Computed values

Crystal & measured & Method & PBEsol coefficient of linear thermal expansion (CLTE) at 300 K, averaged over the three axes [ppm/K] & Average α$_L$ (PBEsol, 300–1000 K) [ppm/K] & Average Grüneisen parameter at 300 K (PBEsol) & PBEsol thermal pressure coefficient at 300 K [MPa/K] \\
\hline
trirutile Cr$_2$O$_6$Te & linear thermal expansion coefficient = 4.79 10⁻⁶/K (powder, 295 to 973 K, high-temperature X-ray diffraction in vacuum) & PBEsol, quasi-harmonic to first order & 5.1 & 6.8 & 1.085 & 3.15 \\